DFT results

orthorhombic bismuth chloride (Pnma) | r²SCAN+rVV10 | V/N 26.0 Å3/atom; vs measured: BiCl3 (Pna21): volume 27.58 Å³/atom (diffraction)
tetragonal CaRhGa6 (P4/mmm) | r2SCAN meta-GGA | V/N 18.5 Å3/atom
orthorhombic Fe3GaAl2 (Pmmm) | r2SCAN meta-GGA | V/N 12.6 Å3/atom
monoclinic MgZn2Te3 (Cc) | r²SCAN+rVV10 | V/N 29.8 Å3/atom
monoclinic La3SbO3 (C2/m) | HSE06 hybrid DFT | V/N 22.1 Å3/atom; vs measured: volume 22.02 Å³/atom (293 K, diffraction)
orthorhombic Ba2Sb2O7 (Imma) | r2SCAN meta-GGA | V/N 14.8 Å3/atom
tetragonal ordered CdTe0.2S0.8 (I-4) | r²SCAN+rVV10 | V/N 26.7 Å3/atom
LiPr2OsO6 (P21/c) | r2SCAN meta-GGA | V/N 12.3 Å3/atom
monoclinic sodium orthothioborate (C2/c) | r²SCAN+rVV10 | V/N 20.0 Å3/atom; vs measured: volume 20.90 Å³/atom (diffraction)
Bi6MoO12 (R-3) | r2SCAN meta-GGA | V/N 15.4 Å3/atom
trigonal Mg3Nb6O11 (P-3m1) | r2SCAN meta-GGA | V/N 11.8 Å3/atom; vs measured: volume 11.80 Å³/atom (diffraction)
antimonselite (antimony selenide) | r²SCAN+rVV10 | V/N 27.8 Å3/atom; vs measured: volume 27.09 Å³/atom (diffraction)
tetragonal Fe3B2 (P4/mbm) | r2SCAN meta-GGA | V/N 8.8 Å3/atom
orthorhombic Al2IrO6 (Pnnm) | r2SCAN meta-GGA | V/N 9.9 Å3/atom
cubic chromium (Im-3m), nonmagnetic calculation | r2SCAN meta-GGA | V/N 11.3 Å3/atom; vs measured: Cr (Im-3m): volume 11.99 Å³/atom (diffraction)
orthorhombic CsYBeTe3 (Cmcm) | r²SCAN+rVV10 | V/N 34.6 Å3/atom